HSE06 predicts that orthorhombic lanthanum orthoferrite has a size of the largest magnetic moment inside any iron atomic sphere of 3.98 μB. When it is measured, the ordered moment is 4.6 μB (for Fe).

HSE06 gives trigonal Mo2CeKO8 in P-3m1 a size of the largest magnetic moment inside any cerium atomic sphere of 0.94 μB.

HSE06 gives orthorhombic PdCoRb2O4 in Amm2 a size of the largest magnetic moment inside any cobalt atomic sphere of 2.12 μB and a size of the largest magnetic moment inside any oxygen atomic sphere of 0.17 μB.

HSE06 predicts that orthorhombic Ti3Mn5Ca8O23 in Pmm2 has a size of the largest magnetic moment inside any manganese atomic sphere of 3.29 μB.

HSE06 predicts that trigonal ZnCdCuF6 in P-31c has a size of the largest magnetic moment inside any copper atomic sphere of 0.83 μB.

HSE06 gives trigonal GaInMnF6 in P312 a size of the largest magnetic moment inside any manganese atomic sphere of 4.29 μB.

HSE06 gives monoclinic Cr2P5O15 in P2/c a size of the largest magnetic moment inside any chromium atomic sphere of 2.81 μB.

HSE06 predicts that monoclinic FeOF (iron(III) oxyfluoride) in P21/c has a size of the largest magnetic moment inside any iron atomic sphere of 3.88 μB and a size of the largest magnetic moment inside any oxygen atomic sphere of 0.11 μB. When FeOF (tetragonal, P42/mnm) is measured, the ordered moment is 4.8 μB (for Fe, neutron diffraction).

HSE06 gives monoclinic IrRhBa2O6 in C2/m a size of the largest magnetic moment inside any iridium atomic sphere of 0.86 μB, a size of the largest magnetic moment inside any oxygen atomic sphere of 0.17 μB and a size of the largest magnetic moment inside any rhodium atomic sphere of 0.12 μB.

HSE06 gives triclinic W3AlO8 in P-1 a size of the largest magnetic moment inside any tungsten atomic sphere of 0.54 μB.

HSE06 predicts that orthorhombic Fe4Sr4O11 in Pnnm has a size of the largest magnetic moment inside any iron atomic sphere of 3.69 μB and a size of the largest magnetic moment inside any oxygen atomic sphere of 0.13 μB. Experiment gives Fe4Sr4O11 (Cmmm) an ordered moment of 3.55 μB (for Fe, the largest, as the other Fe site stays paramagnetic).

HSE06 gives monoclinic NiCuBaF7 in C2 a size of the largest magnetic moment inside any nickel atomic sphere of 1.71 μB, a size of the largest magnetic moment inside any copper atomic sphere of 1.26 μB and a size of the largest magnetic moment inside any fluorine atomic sphere of 0.16 μB.

HSE06 gives monoclinic PdCoBi2O6 in P21/c a size of the largest magnetic moment inside any cobalt atomic sphere of 2.58 μB.

HSE06 predicts that Mg2MnO4 in P4122 has a size of the largest magnetic moment inside any manganese atomic sphere of 2.64 μB.

HSE06 gives CeEr2YN4 in P2/m (remark: 4f moments left out) a size of the largest magnetic moment inside any cerium atomic sphere of 0.78 μB.

HSE06 predicts that orthorhombic C4H6FeO6 in P212121 has a size of the largest magnetic moment inside any iron atomic sphere of 3.46 μB.